Computed values

Task: estimate the PET-OMat-S (machine-learned potential) result for orthorhombic TaNb2N3 (No. 38).
Answer: volume per atom 11.1 Å^3/atom

Q: What does PET-OMAD-S (machine-learned potential) give for AgBiV2O7 (C2)?
A: The volume per atom is 14.8 Å^3/atom.

Q: What does PET-OMat-S (machine-learned potential) give for hexagonal Ti4InAlC2 (No. 187)?
A: The volume per atom is 14.6 Å^3/atom.

Task: estimate the PBE result for B2 NbRu (No. 221).
Answer: volume per atom 16.1 Å^3/atom
When it is measured, the volume is 16.14 Å³/atom (diffraction).

Task: estimate the PBE result for cubic K2MgSnF6 (No. 225) (external pressure of 5 GPa).
Answer: volume per atom 15.5 Å^3/atom

Q: What does PBE+U give for monoclinic CsInV2O7 (No. 13)?
A: The volume per atom is 15.1 Å^3/atom.

Task: estimate the MACE-MPA-0 (machine-learned potential) result for rocksalt YBi.
Answer: volume per atom 32.0 Å^3/atom

Q: What does PBE give for CuInSn (I4mm) (at 3 GPa)?
A: The volume per atom is 20.5 Å^3/atom.

Task: estimate the PBE result for trigonal MgCd3Zn2O6 (No. 156) (25% unlike-species pairs, P3m1 ordering).
Answer: volume per atom 14.6 Å^3/atom

Q: What does PET-OMat-S (machine-learned potential) give for antifluorite K2PtCl6 (No. 225)?
A: The volume per atom is 27.9 Å^3/atom.
As measured, it has a volume of 25.08 Å³/atom (22 K, diffraction).

Q: What does PBEsol give for orthorhombic Fe9PtSn2 (No. 65) ([100] axis strained uniaxially by +3.6%)?
A: The volume per atom is 13.1 Å^3/atom.

Q: What does PBE give for trigonal In3NPAs (No. 156) ([0001] axis strained uniaxially by -1.5%)?
A: The volume per atom is 23.6 Å^3/atom.

Q: What does GFN1-xTB (tight binding) give for orthorhombic ordered InP0.75As0.25 (No. 38)?
A: The volume per atom is 26.9 Å^3/atom.

Q: What does PBEsol give for Sn4GePb7 (Cm)?
A: The volume per atom is 37.4 Å^3/atom.

Q: What does rigid-ion Morse (force field) give for trigonal MnZnO2 (No. 156) ([1-100] axis strained uniaxially by -0.8%) (remark: not the ground state)?
A: The volume per atom is 12.7 Å^3/atom.

Q: What does PET-MAD-S 1.6 (machine-learned potential) give for monoclinic ordered Ge0.25Si0.75O2 (No. 12)?
A: The volume per atom is 8.2 Å^3/atom.

Q: What does PBE give for hexagonal Tl3ClBr2 (No. 187) ((0001) biaxial strain, ε = -2.4%)?
A: The volume per atom is 36.3 Å^3/atom.

Q: What does PBEsol give for orthorhombic ordered Cd0.5Mg0.5F2 (No. 65)?
A: The volume per atom is 13.1 Å^3/atom.

Task: estimate the PBEsol result for rhombohedral CaHgH3 (No. 161).
Answer: volume per atom 14.0 Å^3/atom

Task: estimate the PBEsol result for tetragonal Sr2FeVO6 (No. 123).
Answer: volume per atom 11.0 Å^3/atom

Q: What does PBE+U give for monoclinic Cu2CoZr2F14 (No. 12)?
A: The volume per atom is 14.1 Å^3/atom.

Task: estimate the r2SCAN+rVV10 result for tetragonal ordered Sn0.5Ge0.5O (No. 129).
Answer: volume per atom 15.4 Å^3/atom

Task: estimate the PBE+D3(BJ) result for AlB2As3 (P-3m1).
Answer: volume per atom 16.2 Å^3/atom

Q: What does MACE-MPA-0 (machine-learned potential) give for orthorhombic GeSc2SeTe3 (No. 44) ((100) biaxial strain, ε = +1.5%)?
A: The volume per atom is 29.4 Å^3/atom.